Calculated properties

Formula & Case & Theory & Average volume per atom [Å^3/atom] & experiment \\
\hline
willemite-II N₄Si₃ & ε_[001] = +0.8%, uniaxial & DFT (PBE) & 9.8 & unstrained N4Si3 (P63/m): volume 10.40 Å³/atom (295 K, diffraction) \\